DFT results

Crystal  Symmetry  System  observed  Method  Remark  Highest-frequency Γ mode without LO–TO splitting [cm⁻¹]
AlLiN4Si2  I-4, #82  -  -  PET-OMAD-S+D3(BJ) (machine-learned potential)  without LO-TO splitting  872
Al8SSe7  Pm, #6  -  -  PET-OMAD-S+D3(BJ) (machine-learned potential)  without LO-TO splitting  464
tetradymite-type Sb2SeTe2  -  +3% uniaxial strain along [11-20]  unstrained Sb2SeTe2 (rhombohedral tetradymite-type, R-3m): highest zone-centre phonon 168 cm⁻¹ (300 K, polarised micro-Raman)  PBE+D3(BJ)  without LO-TO splitting  176
Au3Bi2PS6  P-3m1  -  -  MACE-MPA-0 (machine-learned potential)  without LO-TO splitting  242
PbS6SrTi2  P4/mmm, #123  -  -  PET-MAD-S 1.6 (machine-learned potential)  without LO-TO splitting  393
InLaSb  I4_1md, #109  -  -  SevenNet-0 (machine-learned potential)  doubtful: it relaxed to a cell whose proportions differ from the given one's by over 8%; without LO-TO splitting  107
TiSe2  P-3m1  on the lattice of SnSe2  -  optB88-vdW  without LO-TO splitting  201
Ba2O6ScTa  P4/mmm, #123  -  -  DFT-PBEsol  without LO-TO splitting  751
Bi2CaMg2  P-3m1, #164  -  -  DFT-PBEsol  without LO-TO splitting  234
Au3In3Sb2  Pmm2, #25  -  -  MACE-MPA-0 (machine-learned potential)  without LO-TO splitting  155
AlGaS3  R32, #155  -  -  MACE-MPA-0+D3(BJ) (machine-learned potential)  without LO-TO splitting  378
Si3Sn  P3m1, #156  +0.8% uniaxial strain along [11-20]  -  GFN1-xTB (tight binding)  without LO-TO splitting  446
O2Rb2Sn  P2_12_12_1, #19  -  -  DFT-PBE  without LO-TO splitting  571
hexagonal diamond (carbon)  -  -  C (diamond, Fd-3m): highest zone-centre phonon 1332 cm⁻¹ (single crystal, T2g, Raman)  DFT-PBE  without LO-TO splitting  1307
CrMgO2  P4/mmm, #123  -  -  DFT-PBEsol  not the ground state; without LO-TO splitting  678
half-Heusler BiCuMg  -  +0.75% biaxial strain in the (110) plane  -  DFT-PBEsol  without LO-TO splitting  196
LaNi2P2  I4/mmm, #139  -  -  DFT-PBEsol  without LO-TO splitting  331
zinc-blende gallium(III) arsenide  -  +1.6% uniaxial strain along [110], other dimensions held  unstrained GaAs (F-43m): highest zone-centre phonon 269 cm⁻¹ (far-infrared ellipsometry)  GFN1-xTB (tight binding)  without LO-TO splitting  210
SnSe  -  sheet, +0.75% biaxial strain in its plane  -  MACE-MPA-0 (machine-learned potential)  without LO-TO splitting  185
rhombohedral bismuth  -  -  highest zone-centre phonon 100 cm⁻¹ (rhombohedral, inelastic neutron scattering)  DFT-PBEsol  without LO-TO splitting  98
Nb2AlC MAX phase  P63/mmc  at 12 GPa  -  DFT (LDA)  without LO-TO splitting  706
chalcopyrite lithium gallium telluride  I-42d, #122  -  highest zone-centre phonon 340 cm⁻¹ (Raman and infrared spectra)  DFT-PBE  without LO-TO splitting  304
C2SiTi  P6_3mc, #186  -  -  DFT-PBEsol  without LO-TO splitting  796
As4CoCr3  P2/m, #10  -  -  PET-OMat-S (machine-learned potential)  without LO-TO splitting  281